Computed values

Q: What does LC-ωPBE give for KSi2P3 [C2/c, no. 15] (at the r²SCAN equilibrium geometry)?
A: The theoretical VBM–CBM gap is 6.24 eV.

Task: estimate the r²SCAN0 result for Th2Se5 [Pbcn, no. 60] (at the r²SCAN equilibrium geometry).
Answer: theoretical minimum direct band gap 2.08 eV

Task: estimate the DFT-r2SCAN result for aeschynite-type calcium metatantalate.
Answer: cohesion energy 7.18 eV atom⁻¹

Experimentally, BeH2 (Ibam) has a volume of 8.09 Å³/atom (diffraction).
Q: What does PBEsol, at 300 K with vibrations, on the crystal relaxed again in that give for α-beryllium hydride [Ibam, no. 72]?
A: The volume per atom is 7.7 A^3/atom.

In the lab, ZnSe (F-43m) shows a bulk modulus of 62.5 GPa.
Task: estimate the r²SCAN, Reuss's bound at 300 K result for zinc-blende ZnSe.
Answer: K_0 63 GPa

Measurements on RbH2PO4 (I-42d) find a formation enthalpy of -1562.9 kJ/mol, or -2.0248 eV/atom (298 K).
Q: What does B3LYP give for RbH2PO4 (rubidium dihydrogen phosphate) [I-42d, no. 122]?
A: The ΔH_f is -1.90 eV atom⁻¹.

Q: What does PBE+D3 give for inverse spinel magnesium ferrite [Imma, no. 74] (remark: D3 may have made this false; the same as without the splitting, since it is a metal in PBE+D3)?
A: The NAC-corrected ω_max at Γ is 623 cm^-1.

In experiments on CsGdCdSe3 (Cmcm), the volume is 31.48 Å³/atom (153 K, diffraction).
Task: estimate the r²SCAN+D3 result for CsGdCdSe3 [Cmcm, no. 63].
Answer: volume per atom 31.6 A^3/atom

Task: estimate the HSEsol result for Ag2WO4 (silver tungstate) [Pnn2, no. 34] (remark: the highest polar mode's).
Answer: frequency of the q = 0 transverse optical mode 938 cm^-1

When GdN (Fm-3m) is measured, a = 4.98 Å.
Q: What does r²SCANh give for GdN [Fm-3m]?
A: The unit-cell parameter a is 4.976 Å.

In experiments on AlSb (F-43m), the formation enthalpy is -50.2 kJ/mol.
Q: What does BLYP give for AlSb [F-43m]?
A: The ΔH_f is -0.39 eV atom⁻¹.

Task: estimate the HSEsol result for CsBiGeS4 [P21/c].
Answer: unit-cell parameter a 6.569 Å, unit-cell parameter b 6.844 Å, lattice constant c 19.144 Å and angle β between lattice vectors a and c 112.52 degrees

Measurements on In4Te3 (Pnnm) find a formation enthalpy of -235.5 kJ/mol (powder, 298.15 K, bomb calorimetry of the reaction with Te to InTe).
Task: estimate the AM05 result for In4Te3 (tetraindium tritelluride) [Pnnm, no. 58].
Answer: ΔH_f -0.25 eV atom⁻¹

Q: What does r²SCANh give for KAg11V4O16 [Pbca, no. 61]?
A: The theoretical minimum direct band gap is 1.97 eV.

Q: What does HSE06+D3 give for vacancy-ordered double perovskite cesium hexabromostannate?
A: The volume per atom is 34.4 A^3/atom.

Task: estimate the r²SCAN0 result for Hg3AsS4Cl [P63mc, no. 186].
Answer: theoretical minimum direct band gap 3.64 eV

In the lab, Nd10OSe14 (I41/acd) shows a = 15.598, c = 20.629 Å (293 K, diffraction).
Task: estimate the DFT-PBE result for Nd10OSe14 [I41/acd, no. 142].
Answer: unit-cell parameter a 15.757 Å and lattice constant c 20.839 Å

As measured, GaV4Se8 (rhombohedral distorted lacunar spinel, R3m) has a saturation moment per atom of 0.06538 μB (1.8 K, SQUID magnetometry).
Q: What does DFT-r2SCAN give for lacunar spinel GaV4Se8 [F-43m, no. 216]?
A: The total magnetic moment per atom is 0.38 μB/atom.

In experiments on ZnSnAs2 (I-42d), the formation enthalpy is -58.6 kJ/mol.
Q: What does DFT-PBE give for chalcopyrite zinc tin arsenide?
A: The ΔH_f is -0.19 eV atom⁻¹.

Task: estimate the optB88-vdW result for Hf3Ge2 [P4/mbm, no. 127].
Answer: ΔH_f -0.67 eV atom⁻¹

When CdS (P63mc) is measured, the bulk modulus is 62 GPa.
Q: What does vdW-DF-cx give for wurtzite cadmium sulfide?
A: The K_0 is 60 GPa.

In the lab, Al (Fm-3m) shows a = 4.05 Å (pure aluminum).
Q: What does r²SCAN+D4 give for alpha-aluminum?
A: The unit-cell parameter a is 3.976 Å.

Measurements on SrF2 (Fm-3m) find a = 5.78 Å.
Task: estimate the r²SCANh result for fluorite-type strontium fluoride.
Answer: unit-cell parameter a 5.781 Å

Measurements on AlN (F-43m) find a highest zone-centre phonon of 646 cm⁻¹ (film, infrared spectroscopic ellipsometry).
Task: estimate the rev-vdW-DF2 result for wurtzite AlN [P63mc] (remark: without LO-TO splitting).
Answer: highest optical phonon frequency at Γ 715 cm^-1

When Cu3NbS4 (P-43m) is measured, the volume is 20.80 Å³/atom (294 K, diffraction).
Task: estimate the revPBE result for sulvanite-type copper niobium sulfide.
Answer: volume per atom 22.1 A^3/atom

Task: estimate the OFR2 result for Ni3S2 (nickel subsulfide) [R32, no. 155].
Answer: Ni spin moment 0.00 μB

As measured, Ag2MoO4 (Fd-3m) has an optical gap of 3.38 eV (the highest of five samples, the lowest being 3.30 eV, at an unstated temperature, by diffuse reflectance, on a powder).
Q: What does CAM-B3LYP give for spinel silver molybdate (at the r²SCAN equilibrium geometry)?
A: The theoretical VBM–CBM gap is 6.77 eV.

Q: What does PBE0 give for BaCuSF (barium copper sulfur fluoride) [P4/nmm, no. 129]?
A: The volume per atom is 19.1 A^3/atom.

Measurements on TbN (Fm-3m) find a volume of 15.01 Å³/atom (diffraction).
Task: estimate the BLYP result for TbN (terbium nitride) [Fm-3m, no. 225].
Answer: volume per atom 15.7 A^3/atom

In experiments on Ca (Fm-3m), the shear modulus is 7.85 GPa (348 K), the Young's modulus is 21 GPa (fcc), the Poisson's ratio is 0.31 (348 K), the C11 is 22.8 GPa (single crystal) and the C12 is 18.2 GPa.
Q: What does HSE06+D3 give for fcc calcium [Fm-3m, no. 225]?
A: The modulus of elasticity in shear (isotropic) is 10.5 GPa, the isotropic Young's modulus is 26.4 GPa, the isotropic Poisson's ratio is 0.258, the elastic stiffness coefficient c11 is 24.3 GPa, the elastic stiffness coefficient c12 is 15.1 GPa and the elastic stiffness coefficient c13 is 15.1 GPa.

Experimentally, GaTe (C2/m) has a highest zone-centre phonon of 284 cm⁻¹ (Raman scattering).
Task: estimate the optB88-vdW result for monoclinic gallium telluride (remark: without LO-TO splitting).
Answer: highest optical phonon frequency at Γ 267 cm^-1

Measurements on Be3Al2Si6O18 (P6/mcc) find a formation enthalpy of -9007 kJ/mol (beryl, 298 K).
Task: estimate the PBE+D3 result for beryl (Be3Al2Si6O18).
Answer: ΔH_f -2.84 eV atom⁻¹